Within DFT (r2SCAN), Ni7Cu2(11-20) (#162) (6.4 Å slab) is found to have a magnetic moment of 0.55 μ_B/atom.
Within DFT (LDA), Sn at the Ge position (Sn(Ge)) (site 1 of 2) in strontium digermanide (#166) (1 in every 16 substituted) (remark: doubtful: it includes the strain energy of another functional's geometry) is found to have a ΔE_sub of 0.03 eV.
La2InSi2 (P4/mbm) was studied in optB86b-vdW, where its DOS near E_F (about ±0.4 eV) equals 0.481 states/eV per atom.
Pb at the In position (Pb(In)) (site 1 of 2) in YZnIn6 (#123) (1 in every 24 substituted) was studied in OFR2, where its DOS near E_F (about ±0.4 eV) equals 0.489 states/eV per atom.
The (001) surface of IrRh (Pmmn) (10.8 Å film) was studied in DFT (PBEsol), where its surface energy γ equals 2.81 J/m2.
Ta2Co (#140) was studied in WC, where its DOS near E_F (about ±0.4 eV) equals 0.933 states/eV per atom.
Within WC, a (0001) film of Fe2Co3 (about 8 Å thick ({111} on the underlying cubic axes), with Pd for the outermost Co) is found to have a magnetic moment of 1.85 μ_B/atom.
Ge at the Pt position (Ge(Pt)) in Pt2Si3 (#194) (1 in every 12 substituted) was studied in hybrid DFT (HSE06), where its DOS near E_F (about ±0.4 eV) equals 0.215 states/eV per atom.
Within MS-B86bl, a neutral missing Sr atom (v(Sr)) in SrNbO3 (#167) (40-atom host supercell) (remark: doubtful) is found to have a DOS near E_F (about ±0.4 eV) of 0.237 states/eV per atom.
Sn substituting for C (site 1 of 3) in Ge7Si4C3 (Cm) (1 in 9) was studied in HSEsol, where its DOS near E_F (about ±0.4 eV) equals 0.032 states/eV per atom.
Al at the Sn position (Al(Sn)) in La4Ag3Sn (#139) (1 in every 4 substituted) was studied in hybrid DFT (HSE06), where its ΔE_sub equals 1.01 eV.
CrPdAs(001) (#62) (3.8 Å slab) was studied in hybrid DFT (HSE06) (remark: doubtful: it includes the strain energy of another functional's geometry), where its surface energy γ equals 1.11 J/m2.
PbFI (#129) was studied in r²SCAN+rVV10, where its lattice parameter along the a axis equals 4.217 Å, its cell parameter along the c axis equals 8.879 Å, its density equals 7.428 g cm⁻³, its average nearest-neighbor distance ⟨d_NN⟩ equals 2.819 Å and its mean interlayer distance equals 8.879 Å. In experiments on PbFI (P4/nmm), a = 4.23, c = 8.77 Å.
A neutral Ti self-interstitial (Ti(i)) in TiNb2WC2 (#6) (24-atom cell, μ_i = μ_i(pure element)) was studied in rev-vdW-DF2 (remark: doubtful: it includes the strain energy of another functional's geometry), where its formation energy equals 4.91 eV.
Au at the Cu position (Au(Cu)) (next to 4 Ag and 8 Al) in AgCu3Al12 (#69) (1 in every 6 substituted) was studied in TM (remark: doubtful: it includes the strain energy of another functional's geometry), where its ΔE_sub equals -0.24 eV.
CdSiPAs (Cc) was studied in hybrid DFT (HSE06), where its ΔE_f equals -0.24 eV atom⁻¹.